First-principles data

AgLaTe2 in P21/c, temperature: 300 by Boltzmann equation in PET-OMat, on a structure that the potential relaxed and DFT didn't -> isotropic average of the lattice thermal conductivity κ_l at 300 K from MLP-based BTE calculations 0.68 W/m·K, largest principal value of the lattice thermal conductivity tensor at 300 K (machine learning interatomic potential, phonon BTE) 0.77 W/m·K, smallest principal value of the MLIP-based BTE lattice thermal conductivity tensor at 300 K 0.57 W/m·K, ratio of maximum to minimum directional lattice thermal conductivity at 300 K from the Boltzmann transport equation with a machine learning interatomic potential 1.35, direction-averaged LTC in the isotopically pure limit at 300 K (MLP-based phonon BTE) 0.68 W/m·K, mean relative phonon linewidth at 300 K (BTE, machine-learning potential) 5.5 %
Na2CsPS4 in Pmn2_1, #31 by r²SCAN, of the electrons alone, at long wavelengths -> optical birefringence 0.039, refractive index 1.912
H4F5Cl in Cm, #8 by r²SCAN+D4 -> formation enthalpy -1.40 eV atom⁻¹
Ca3LaB3O9 in Ama2, #40 by at 0 K, r²SCAN -> largest linear electro-optic coefficient at constant strain 3.35 pm/V, clamped (n³r)_max 17.0 pm/V, highest ratio of constant-strain n³r to relative permittivity along the field 1.26 pm/V
GaAlS2 in C2/m by r2SCAN -> formation enthalpy -0.80 eV atom⁻¹
La2In2Te in P63/mmc by r²SCAN+rVV10 -> density 6.59 g cm⁻³, energy relative to competing phases -1 meV/atom, energy of cohesion 4.39 eV atom⁻¹, DOS at the Fermi level 0.15 per eV per atom
Sb2O3 in P4_2/nmc, #137 by HSE06 -> theoretical direct band gap 2.83 eV; vs measured: Sb2O3 (Pccn): band gap = 3.32 eV (powder, UV-Vis diffuse reflectance)
BaTeO3 in R3c, #161 by optB86b-vdW -> theoretical band gap 2.88 eV; vs measured: BaTeO3 (P21/m): optical gap = 3.8 eV (from a Tauc plot for direct transitions, at an unstated temperature, by diffuse reflectance, on a powder)
BeZnP2Se6 in R3, #146 by r²SCAN+rVV10 -> density 4.64 g cm⁻³, energy of cohesion 3.23 eV atom⁻¹
ScLuK2S4 in R-3m, #166 by a calculation of effective masses (r²SCAN on HSE06's structure, without spin-orbit coupling) -> m_h* along the lightest direction 0.58 m_0, effective hole mass m_h* along the direction of largest mass 14.82 m_0, energy separation to the next band at the valence band maximum 0.00 eV, minimum energy separation to the next conduction band for states near the CBM 0.47 eV, minimum energy spacing between the highest and second-highest valence bands near the band edge 0.00 eV, larger of the average electron and hole effective masses in r2SCAN 1.02 m_0
Ga2MgTe4 in I-4, #82 by r2SCAN -> ε_elec from r2SCAN 7.74
CrS in P42/mmc by r2SCAN -> electron effective mass 0.63 m_0